Calculated properties

BLYP gives Cu1 Hf1 Pd1 (space group I4mm) a density of states within about 0.2 eV of the Fermi energy of 0.422 states/eV per atom and a ⟨vF⟩ of 4.889 10⁵ m/s. HSE06 predicts that tetragonal CaTiO3 (space group I4/mcm) has a volume per atom of 11.1 Å³/atom. As measured, it has a volume of 11.76 Å³/atom (298 K, diffraction). PBEsol gives a (110)-oriented slab of Rh1 Ru1 Ti1 Zn1 (about 8 Å thick, with Pd for the outermost Rh) a calculated electronic band gap of 0.00 eV. r2SCAN predicts that Hf substituting for Sc in Sc2InAlN4 (space group Cmmm) (1 in 8) (remark: doubtful) has a substitution energy E_sub of 0.68 eV. PBEsol gives Pd2 Sn1 Zr1 (space group Fm-3m) a volume per atom of 17.5 Å³/atom. r2SCAN gives the Ag1 Hf1(001) surface (space group P4/nmm) (13.1 Å film) a surface energy per unit area of 2.89 J/m^2. r²SCAN+SOC predicts that Ir1 Rh3 (space group Pmmm) has a volume per atom of 13.8 Å³/atom. DD-RSH-CAM predicts that Ta incorporated on the Te sublattice in O3 Te1 (space group P6₃22) (1 in 12) (remark: doubtful: the run may have ended in a false, metastable or unconverged electronic or spin state) has a calculated width of the largest electronic gap close to EF of 1.488 eV and a calculated electronic gap between occupied and empty levels of 0.000 eV. In experiments on undoped O3 Te1 (R-3c), the optical gap is 3.1 eV (at an unstated temperature, by diffuse reflectance). r2SCAN predicts that the (110) surface of Pd5AgZn4 (space group P4/mmm) (8.2 Å film) has a work function Φ of 4.54 eV. PBEsol+DMFT predicts that juangodoyite Na₂CuC₂O₆ has a largest long-lived d-shell local moment in the paramagnetic state of 0.836 Bohr magnetons and a largest instantaneous d-shell magnetic moment of 0.928 Bohr magnetons. HSE06 predicts that Sb substituting for Pb (next to 1 S and 5 Te) in Pb6STe5 (space group P-1) (1 in 12) has a calculated width of the largest electronic gap close to EF of 1.008 eV and a calculated electronic gap between occupied and empty levels of 0.000 eV. r²SCAN+D3(BJ) predicts that a neutral interstitial H atom in Cd1 Mg1 S6 Zn4 (space group P3m1) (36-atom cell, from the pure elements) (remark: doubtful: it includes the strain energy of another functional's geometry) has a formation enthalpy of 2.38 eV. r²SCAN+D3(BJ) gives a freestanding sheet of Mo2 S6 Se4 W3 (space group Cm) (2 layers) a reciprocal of the direction-averaged inverse hole effective mass of 1.099 mₑ. HSE06 predicts that S incorporated on the O sublattice (next to 2 Al and 1 Pt) in Al1 O4 Pt1 (space group I4₁md) (1 in 16) has a density of states within about 0.4 eV of the Fermi energy of 0.292 states/eV per atom. PBEsol+DMFT gives Ta3WMo2 (space group P4/mmm) a largest long-lived d-shell local moment in the paramagnetic state of 0.052 Bohr magnetons, a largest instantaneous d-shell magnetic moment of 1.728 Bohr magnetons and a mass enhancement m*/m of 1.040. r²SCAN+D3(BJ) gives a freestanding sheet of Mo2 S6 Ti1 (space group Cm) (1 layer) a cleavage energy Ecl of 0.46 J/m^2. PBEsol predicts that Mn incorporated on the vanadium sublattice (site 1 of 4) in C4 Hf1 Nb1 V2 (space group R3m) (8.33% Mn) has a density of states within about 0.4 eV of the Fermi energy of 0.424 states/eV per atom, a spin polarization near EF of 1.68 %, a net magnetic moment of the simulation cell (spin only) of 2.201 Bohr magnetons and a maximum site-projected spin moment of 1.972 Bohr magnetons. r²SCAN+rVV10 predicts that Mg2 Ni1 O3 (space group P-3m1) has a calculated electronic band gap of 2.90 eV. r2SCAN predicts that neutral Mo on the Pd site in Hf3 Mo2 Pd1 (space group Cmmm) (24-atom cell) has a density of states within about 0.4 eV of the Fermi energy of 1.054 states/eV per atom. r²SCAN+D3(BJ) gives a freestanding sheet of Hf2 S9 Se1 Sn3 (space group Cm) (1 layer) a cleavage energy Ecl of 0.29 J/m^2. MACE-MPA-0 (machine-learned potential) predicts that Ag2AlBO4 (space group I-4) has a G_VRH of 40.74 GPa, a Hill-averaged Young's modulus of 111.0 GPa, an elastic tensor component C11 of 202.7 GPa, an elastic tensor component C12 of 97.88 GPa, an elastic tensor component C13 of 113.0 GPa and an elastic tensor component C33 of 156.2 GPa. r²SCAN+D3(BJ)-ATM+SOC gives the (010) surface of Lu2S2Te (space group Immm) (5.2 Å film) an EA of 3.07 eV. PBEsol gives the (11-20) surface of CaHgBr2 (space group R-3m) (6.2 Å film) an EA of 2.29 eV. HSE06 gives the (110) surface of CoCu3Al (space group I4mm) (7.5 Å film) a density of states within about 0.2 eV of the Fermi energy of 0.281 states/eV per atom and a spin polarization near EF of -2.56 %. rev-vdW-DF2 predicts that Se2 Te1 (space group C2) has a R(589 nm) of 65.76 %, a 589 nm refractive index of 4.292, an absorption index k at 589 nm of 4.705, a 193 nm refractive index of 1.202 and an absorption index k at 193 nm of 1.221. r²SCAN+rVV10 predicts that S incorporated on the Se sublattice (site 7 of 8) in Mo1 Se8 Ta2 W1 (space group P1) (1 in 16) has an a-axis lattice constant of 3.374 Å, a b-axis length of 5.847 Å, a lattice constant c of 13.37 Å, an avg. dopant–NN distance (3 neighbors) of 2.421 Å and a lattice volume change on a per-atom basis of -0.747 %. r2SCAN gives the Ti1 Y8(100) surface (space group I4/mmm) (10.4 Å film) a work function Φ of 3.04 eV. HSE03 gives the Au1 Cu1 Sn1(100) surface (space group I4/mmm) (8.2 Å film) (remark: doubtful: it includes the strain energy of another functional's geometry) a surface energy per unit area of 0.81 J/m^2. r²SCAN+rVV10 predicts that Ba1 Cu1 Sb1 Sn1 (space group Cmcm) has a density of states within about 0.2 eV of the Fermi energy of 0.357 states/eV per atom. HSE06 predicts that a neutral N vacancy in a sheet of B1 Ga1 N1 P1 (32-atom cell, from the pure elements) (remark: doubtful: it includes the strain energy of another functional's geometry) has a formation enthalpy of 3.65 eV. HSE06 gives the Nb2 Ru3 Ti1(110) surface (space group P4/mmm) (8.6 Å film) (remark: doubtful: it includes the strain energy of another functional's geometry) a surface energy per unit area of 2.45 J/m^2. AM05 predicts that Ga2 Ir1 La1 Pd1 (space group P4/nmm) has a density of states within about 0.4 eV of the Fermi energy of 0.718 states/eV per atom.